- GeSSe (P3m1, trigonal): PBE+D3(BJ) (remark: without LO-TO splitting) ω_max(Γ) 353 cm^-1
- InAlSb2 (P3m1, trigonal), uniaxially strained by +2% along [11-20], zero transverse strain: LDA (remark: without LO-TO splitting) ω_max(Γ) 307 cm^-1
- In2GaAl2P5 (R3m): GFN1-xTB (tight binding) (remark: without LO-TO splitting) ω_max(Γ) 394 cm^-1
- CdZnS2 (P-4m2, tetragonal), in the CdZnSe2 lattice: CHGNet 0.3.0 (machine-learned potential) (remark: without LO-TO splitting) ω_max(Γ) 227 cm^-1
- wurtzite InN (P63mc), +1.5% shear strain between [11-20] and [0001]: PBEsol (remark: without LO-TO splitting) ω_max(Γ) 561 cm^-1 [experiment: InN (F-43m): highest zone-centre phonon 457 cm⁻¹ (film, Raman scattering)]
- TiSiC2 (P6_3mc, hexagonal), under uniaxial strain of -1.5% in the [1-100] direction: PBE (remark: without LO-TO splitting) ω_max(Γ) 784 cm^-1
- HgZnTe2 (P3m1): rev-vdW-DF2 (remark: without LO-TO splitting) ω_max(Γ) 199 cm^-1
- Sr3SiSe (P3m1, trigonal): MACE-MPA-0 (machine-learned potential) (remark: without LO-TO splitting) ω_max(Γ) 239 cm^-1
- γ-MgH2 (Pbcn), started as Pca21: PBEsol (remark: without LO-TO splitting) ω_max(Γ) 1454 cm^-1
- HgZnSSe (P3m1): Stillinger-Weber (force field) (remark: without LO-TO splitting) ω_max(Γ) 409 cm^-1
- CuPt-ordered InGaSb2, under biaxial strain of -1.6% in the (0001) plane: PBE (remark: without LO-TO splitting) ω_max(Γ) 203 cm^-1
- GaAlNP (P3m1, trigonal), under uniaxial strain of -2% in the [11-20] direction: PBEsol (remark: without LO-TO splitting) ω_max(Γ) 664 cm^-1
- Al5P2As2Sb (I-4m2, tetragonal): GFN1-xTB (tight binding) (remark: without LO-TO splitting) ω_max(Γ) 425 cm^-1
- AlBN2 (P3m1, trigonal): PBEsol (remark: without LO-TO splitting) ω_max(Γ) 1020 cm^-1
- TiW (Pm-3m, cubic), under biaxial strain of +0.5% in the (001) plane: PET-OMAD-S (machine-learned potential) (remark: without LO-TO splitting) ω_max(Γ) 263 cm^-1
- MgSnCSe (R3m, rhombohedral), under uniaxial strain of -1.6% in the [11-20] direction: MACE-MPA-0 (machine-learned potential) (remark: without LO-TO splitting) ω_max(Γ) 584 cm^-1
- RuSi2 (Fm-3m, cubic): PBE (remark: without LO-TO splitting) ω_max(Γ) 252 cm^-1
- BaSe (Fm-3m, cubic), in the BaS lattice: LDA (remark: without LO-TO splitting) ω_max(Γ) 136 cm^-1 [experiment: unstrained BaSe (Fm-3m): highest zone-centre phonon 100 cm⁻¹ (infrared reflection TO mode)]
- IrNiSi2 (Pmn2_1, orthorhombic): MACE-MPA-0 (machine-learned potential) (remark: without LO-TO splitting) ω_max(Γ) 439 cm^-1
- Ba2HfTiO6 (P4/mmm, tetragonal), at 1.5 GPa: PBEsol (remark: without LO-TO splitting) ω_max(Γ) 722 cm^-1
- EuZnSi (Immm, orthorhombic): MACE-MPA-0 (machine-learned potential) (remark: without LO-TO splitting) ω_max(Γ) 352 cm^-1
- HfSnO2 (P321, trigonal): CHGNet 0.3.0 (machine-learned potential) (remark: doubtful: it relaxed to a cell whose proportions differ from the given one's by over 8%; without LO-TO splitting) ω_max(Γ) 787 cm^-1
- KScHf2O6 (Amm2, orthorhombic): MACE-MPA-0 (machine-learned potential) (remark: without LO-TO splitting) ω_max(Γ) 782 cm^-1
- B2 CoAl: revPBE (remark: without LO-TO splitting) ω_max(Γ) 323 cm^-1